{"compound": "KSbSe2", "space_group": "P-1", "system": "on the r2SCAN+rVV10 structure", "method": "G0W0 from PBE", "computed band-gap energy [eV]": 2.29}
{"compound": "LiClO4", "space_group": "Pnma", "method": "PBEsol", "computed band-gap energy [eV]": 6.02}
{"compound": "orthorhombic LiInS2", "system": "using the r²SCAN-relaxed structure", "lab value": "band gap = 3.57 eV (298 K)", "method": "B3LYP", "computed band-gap energy [eV]": 3.61}
{"compound": "MgAl2O4 spinel", "space_group": "Fd-3m", "system": "using the r²SCAN-relaxed structure", "method": "LC-ωPBE", "computed band-gap energy [eV]": 12.85}
{"compound": "ThO2", "space_group": "Fm-3m", "lab value": "band gap = 5.5 eV (approximate)", "method": "r2SCAN+rVV10, corrected for spin-orbit coupling", "computed band-gap energy [eV]": 4.87}
{"compound": "skutterudite CoP3", "lab value": "band gap = 0.43 eV (skutterudite, 298 K)", "method": "HSE06", "computed band-gap energy [eV]": 0.00}
{"compound": "SrHfO3", "space_group": "Pnma", "lab value": "SrHfO3 (Pnma): band gap = 6.1 eV (film, spectroscopic ellipsometry)", "method": "r2SCANh", "computed band-gap energy [eV]": 5.67}
{"compound": "chalcopyrite CuAlS2", "lab value": "band gap = 3.46 eV (chalcopyrite)", "method": "r2SCAN+D4", "computed band-gap energy [eV]": 2.27}
{"compound": "Cs2MgGe3Se8", "space_group": "P212121", "lab value": "band gap = 2.04 eV (orthorhombic)", "method": "SCAN", "computed band-gap energy [eV]": 1.85}
{"compound": "La2Ti2O7", "space_group": "P21", "lab value": "optical gap = 4.0 eV", "method": "vdW-DF2", "computed band-gap energy [eV]": 2.88}
{"compound": "wolframite-type MnMoO4", "space_group": "P2/c", "method": "PBE", "computed band-gap energy [eV]": 0.79}
{"compound": "LiGdF4", "space_group": "I41/a", "method": "HSE06", "computed band-gap energy [eV]": 9.99}
{"compound": "LiGaS2", "space_group": "Pna21", "system": "using the r²SCAN-relaxed structure", "lab value": "band gap = 3.93 eV (300 K, optical absorption)", "method": "an optimally tuned hybrid with spin-orbit coupling", "computed band-gap energy [eV]": 5.07}
{"compound": "KGaSnSe4", "space_group": "I222", "system": "geometry optimized at the r²SCAN+rVV10 level", "lab value": "KGaSnSe4 (β, monoclinic): band gap = 1.73 eV (composition K0.996Ga1.038Sn0.963Se4)", "method": "r2SCAN0", "computed band-gap energy [eV]": 3.50}
{"compound": "Na2Ga2GeS6", "space_group": "Fdd2", "lab value": "band gap = 3.1 eV", "method": "LDA", "computed band-gap energy [eV]": 2.62}
{"compound": "BaCuB2O5", "space_group": "C2", "method": "B3LYP", "computed band-gap energy [eV]": 3.73}